Computed values

PBE predicts that InGaSe2 [I222] has a heat of formation of -0.5 eV per atom.
rev-vdW-DF2 predicts that TiSiCSn [R3m] has a mean density of states in a window of roughly ±0.2 eV centred on E$_F$ of 0.641 states/eV per atom, a spin polarization ratio near the Fermi energy of 14.36 % and a largest on-site spin moment of 0.329 Bohr magnetons.
PBE+U gives Mg$_2$MnAlO$_5$ [Ima2] a largest on-site spin moment of 3.870 Bohr magnetons.
In experiments on unstrained PbTiO3 (I4/m), the volume is 14.65 Å³/atom (293 K, diffraction). PET-MAD-S 1.6 (machine-learned potential) predicts that PX-phase lead(II) titanate (-2% [001] uniaxial strain) has a V/N of 15 Å3/atom.
LAK gives Cd$_5$ZnSSe$_5$ [Cm] (-1.2% [010] uniaxial strain) a reciprocal of the direction-averaged inverse hole effective mass of 0.327 m0.
PBEsol predicts that HfZr$_2$SiO$_8$ [P2/m] (at the lattice parameters of HfZr$_2$TiO$_8$) has a calculated bandgap energy of 1.7 eV.
PET-OMAD-S (machine-learned potential) gives LaScPb [I4/mmm] a softest optical mode frequency at q = 0 (negative if unstable) of 46.56 cm^-1.
PET-OMat-S (machine-learned potential) predicts that Fe$_4$Co$_3$Pt [P4/mmm] (biaxial ε$_∥$ = -2%, (100) plane) has an energy difference ΔE with respect to the unstrained lattice of 1.799 meV per atom and a direction-averaged in-plane stress σ$_{ip}$ (positive for tension) of -1.002 GPa.
PBE predicts that Cs$_2$TaNbO$_6$ [Fm$\bar{3}$m] has a conduction-band effective mass of 0.41 m0.
rigid-ion Morse (force field) predicts that rutile SnO2 [P42/mnm] (+1.2% biaxial strain in the (110) plane) has an energy difference ΔE with respect to the unstrained lattice of 5.325 meV per atom and a direction-averaged in-plane stress σ$_{ip}$ (positive for tension) of 5.800 GPa.
PBE predicts that 2H-SiGe has a softest optical mode frequency at q = 0 (negative if unstable) of 74.41 cm^-1.
As measured, ZrO2 (baddeleyite, P21/c) has a formation enthalpy of -1097.5 kJ/mol (298 K). PBE predicts that cubic ZrO2 [Fm-3m] has a heat of formation of -3.5 eV per atom.
PET-OMat-S (machine-learned potential) gives CdZnTe2 [P3m1] a V/N of 33 Å3/atom.
PBE gives PbC3O8 [Immm] (remark: doubtful) a mean density of states in a window of roughly ±0.4 eV centred on E$_F$ of 0.317 states/eV per atom.
PBEsol+D3(BJ) predicts that InGa$_2$P$_3$ [P3m1] (biaxial ε$_∥$ = +1.5%, (0001) plane) has a conduction-band effective mass of 0.09 m0.
r2SCAN gives Ti$_4$PtNi$_3$Si$_4$ [Pm] (ε$_{biax}$ = +2.4% in the (001) plane, all other strains zero) (remark: doubtful: the average over energy may be far from the value at the Fermi level itself, and can even change the other way) a mean density of states in a window of roughly ±0.4 eV centred on E$_F$ of 0.501 states/eV per atom.